DFT (PBE) predicts that Sr₂Pd₂In (C2/c) has a length of lattice vector a of 10.57 Å, a length of lattice vector b of 6.097 Å, a unit cell dimension c of 8.425 Å and a cell angle beta (conventional cell) of 103.7 °. Experiment gives it a = 10.487, b = 6.035, c = 8.306 Å (Crystal structure determination, on the paper's own axes).

DFT (PBEsol) predicts that β-Zn₂V₂O₇ (C2/m) has a length of lattice vector a of 6.427 Å, a length of lattice vector b of 8.508 Å, a unit cell dimension c of 4.989 Å, a calculated density of 4.325 g/cm³, a nearest-neighbor distance averaged over all atoms of 1.770 Å and a cell angle beta (conventional cell) of 104.1 °.

rev-vdW-DF2 predicts that C_As in BAs (P6₃/mmc) (1 out of 24) has a length of lattice vector a of 3.360 Å, a unit cell dimension c of 7.385 Å, an average distance from the impurity site to the 3 nearest atoms of 1.558 Å and a relative change in volume per atom of -0.604 %.

DFT (PBE) predicts that O substituting for N in ScN (R-3m) (under +2% of biaxial strain in the (111) plane, 6.25% O) has a length of lattice vector a of 3.259 Å, a unit cell dimension c of 7.730 Å, an average distance from the impurity site to the 6 nearest atoms of 2.322 Å and a relative change in volume per atom of -0.141 %.

DFT-LDA gives Ga4AlSb5 (Cm) a length of lattice vector a of 7.415 Å, a length of lattice vector b of 4.284 Å and a unit cell dimension c of 17.63 Å.

DFT (PBEsol) gives Nb_Ti (site 1 of 3) in Ti₃HfCN₃ (R3m) (1-in-12 doping, with +4.5% equibiaxial strain parallel to (0001)) a length of lattice vector a of 3.188 Å, a unit cell dimension c of 29.02 Å, an average distance from the impurity site to the 6 nearest atoms of 2.218 Å and a relative change in volume per atom of 0.348 %.

DFT (PBEsol) gives TlSbPBr (R3m) a length of lattice vector a of 3.972 Å and a unit cell dimension c of 24.10 Å.

DFT (PBE) gives Ti₃W₃Al₂C₄ (P3̄m1) a length of lattice vector a of 3.068 Å and a unit cell dimension c of 18.57 Å.